Simulation summary

Zn2SiO4 (I-42m, no. 121); PET-OMat-S+D3(BJ) (machine-learned potential); modulus of rigidity (Hill average) 33.28 GPa; VRH Young's modulus 90.05 GPa; elastic constant C11 129.3 GPa; elastic constant C12 83.80 GPa; elastic constant C13 91.69 GPa; elastic constant C33 124.7 GPa
ZrTeS4 (P2/m); r2SCAN+D3(BJ); lowest zone-center optical phonon frequency (negative if imaginary) 28.67 1/cm
ordered Sc0.875Ga0.125N (P4/mmm, no. 123); HSE06; theoretical Eg (direct) 1.016 eV
CaAl4As4Se (R3m); PBEsol; E_form -0.6 eV per atom
FeSi (Pm-3m); r2SCAN; V/N 10 Å3/atom
Cu2PS4 (I-42m, no. 121), +1.2% (001) biaxial strain; SevenNet-l3i5 (machine-learned potential) (remark: without LO-TO splitting); highest-frequency Γ mode without LO–TO splitting 469 1/cm
PbMgSSe (C2/m, no. 12); PBEsol; static εr 23
L10 ZnPt (P4/mmm); PET-OMat-S (machine-learned potential); V/N 15 Å3/atom [experiment: volume = 14.40 Å³/atom (diffraction)]